Simulation summary

Zr2Hf2S3Se5 [P3m1, No. 156], (0001)-plane biaxial strain: +3% by r²SCAN+D3(BJ) => lattice constant a 3.835 Å, lattice constant c 23.93 Å, density 5.613 g/cm³, mean distance to the nearest neighbour 2.640 Å, shortest distance from Hf to its first shell of neighbours 2.574 Å, longest distance from Hf to its first shell of neighbours 2.699 Å
SrO2 [Cmcm] by r2SCAN => volume 17.4 Å³ per atom [measured: SrO2 (I4/mmm): volume 13.76 Å³/atom (diffraction)]
WMo3Se4Te4 [P3m1], +2.25% shear strain between [1-100] and [11-20] by r²SCAN+rVV10 => calculated smallest direct gap 0.520 eV
CuIrBa2 [R3m, No. 160], under an applied pressure of 1 GPa by HSE03+SOC => calculated band gap 0.00 eV
Ca2Ge (dicalcium germanide) [Fm-3m, No. 225], (001)-plane biaxial strain: -0.75% by PBEsol on HSE06 bands + spin-orbit coupling => electron mobility at 300 K (mean over directions) 130.8 cm²/(V s), electron mobility at 300 K (in the strained plane, on average) 134.4 cm²/(V s), electron mobility at 300 K (normal to the strained plane) 123.7 cm²/(V s)
AlIn4PSb4 [R3m, No. 160] by optB88-vdW => density of states within about 0.2 eV of the Fermi level 0.042 states/eV per atom
GaAl2PdSr2 [P-6m2, No. 187] by PET-OMat-S (machine-learned potential) => elastic constant C44 23.74 GPa, highest zone-centre vibration of the computed cell 290.9 cm⁻¹, energy of mixing from Sr2PdGa3 and Sr2PdAl3 in the P-6m2 structure -23.97 meV/atom, Poisson's ratio (Hill average) 0.285, longitudinal speed of sound in a polycrystal 4.142 km/s, transverse speed of sound in a polycrystal 2.270 km/s
ScBa2O3Cl [P4/nmm, No. 129] by evGW0@r²SCAN => calculated smallest direct gap 5.309 eV
CuZn4 [I4/mmm, No. 139] by HSE06 => lowest optical phonon at the zone centre (negative if imaginary) 68.70 cm⁻¹
Zn2Hg3Te5 [I-4m2, No. 119], uniaxially strained by +1.2% along [001] by Stillinger-Weber (force field) => lowest optical phonon at the zone centre (negative if imaginary) 30.18 cm⁻¹
Sc6CoNi3Zn2 [I4mm], +0.8% biaxial strain in the (001) plane by MACE-MPA-0 (machine-learned potential) => energy relative to the unstrained cell 1.042 meV/atom, mean in-plane stress, positive in tension 1.240 GPa
AgZnIn [F-43m] by HSE06 (remark: without LO-TO splitting) => top optical phonon 145 cm⁻¹
AcCuTeO6 [P312], +2.4% shear strain between [11-20] and [0001] by mBEEF => largest spin moment on one atom 0.991 μB
Zn2Ni4ScYSr2 [C222, No. 21] by r2SCAN => volume 19.8 Å³ per atom
Zr4Sc [I4/m, No. 87] by PBEsol => volume 22.3 Å³ per atom
Cu2TiCaGe [I-4m2, No. 119] by optPBE-vdW => volume 18.1 Å³ per atom
Ga2In2Ba [I4/mmm, No. 139], under an applied pressure of 6 GPa by PET-OMat-S (machine-learned potential) (remark: without LO-TO splitting) => top optical phonon 232 cm⁻¹
Sn3Pb3Se2Te4 [C2/m, No. 12] by r²SCAN+SOC => volume 32.0 Å³ per atom
Zn4S2SeTe [I-4, No. 82] by PBEsol => bulk modulus 67 GPa
SnAgMg6 [P4/mmm, No. 123], keeping the Mg6InSn lattice by r2SCAN => resistivity from phonons at 300 K (in the basal plane) 10.70 μΩ cm, resistivity from phonons at 300 K (along c) 9.769 μΩ cm, electron-phonon coupling constant λ 0.414, electrons' mean free path at 300 K 11.97 nm
W2TiC2 [Immm, No. 71] by HSE06 => energy of formation -0.36 eV per atom
Bi3SbS4F4 [Pm, No. 6] by rVV10 => volume 19.5 Å³ per atom
PdCu7 [Fm-3m] by GFN1-xTB (tight binding) => lowest optical phonon at the zone centre (negative if imaginary) 70.79 cm⁻¹
CV2 [P-3m1, No. 164], shear strain of +1.8% between the [0001] and [1-100] directions by PBEsol => density of states within about 0.2 eV of the Fermi level 0.529 states/eV per atom, mean Fermi velocity 2.209 10⁵ m/s, energy relative to the unstrained cell 0.455 meV/atom, shear stress 0.411 GPa